Calculated properties

* In₂SnTeO₈ [Cmmm], pressurized to 2 GPa: r2SCAN lowest zone-center optical phonon frequency (negative if imaginary) 86.90 cm^-1
* Mg3Sc3Rh2 [P-62m]: r2SCAN volume per atom 19.8 Å^3/atom
* ReAlSn [P4/nmm]: r²SCAN-L formation enthalpy 0.03 eV atom⁻¹
* Rh₃Sn [I4/mmm]: r2SCAN electronic density of states near the Fermi level (within about 0.2 eV) 1.279 states/eV per atom, mean magnitude of the group velocity on the Fermi surface 2.136 10⁵ m/s
* AgIn₂Sn₂ [Fmm2]: SOGGA electronic density of states near the Fermi level (within about 0.4 eV) 0.441 states/eV per atom
* Li3Tl [Fm-3m], +1% biaxial strain in the (111) plane: HSE06 electronic density of states near the Fermi level (within about 0.2 eV) 0.343 states/eV per atom, mean magnitude of the group velocity on the Fermi surface 9.722 10⁵ m/s, energy difference ΔE with respect to the unstrained lattice 0.663 meV/atom, average in-plane stress (tensile positive) 0.617 GPa
* HgZnCdSe₃ [Cc], under uniaxial strain of -2% in the [010] direction: PET-OMat-S (machine-learned potential) volume per atom 27.7 Å^3/atom
* zinc-blende GaAs [F-43m]: PBEsol on HSE06 bands with spin–orbit coupling direction-averaged μe at room temperature 9313 cm²/Vs, average in-plane electron mobility at room temperature (strain plane) 9313 cm²/Vs, mobility of electrons along the normal to the strained plane at room temperature 9313 cm²/Vs, hole mobility μh at room temperature (averaged over directions) 412.3 cm²/Vs, mean mobility of holes parallel to the strained plane at room temperature 412.3 cm²/Vs, μp normal to the strained plane at room temperature 412.3 cm²/Vs; vs lab value: electron mobility = 8800 cm²/(V s) (sphalerite, 298 K), hole mobility = 450 cm²/(V s) (295 K, Hall mobility)
* MgZnGa₄O₈ [R3m]: PET-MAD-S 1.6 (machine-learned potential) (remark: without LO-TO splitting) highest Γ-point phonon frequency 712 cm^-1
* beta′-MoO₃, (001) biaxial strain, ε = -1%: PBEsol static εr 252.8; vs lab value: unstrained MoO3 (phase not stated): static permittivity = 12 (77 K, at 10 kHz)
* NaBiTi₂O₆ [Imm2]: HSE06 calculated lowest direct bandgap 3.964 eV; vs lab value: Bi0.5Na0.5TiO3 (rhombohedral perovskite, R3c): band gap = 3.3 eV
* Ga₄P₃Bi [R3m]: HSE06 calculated Eg 0.00 eV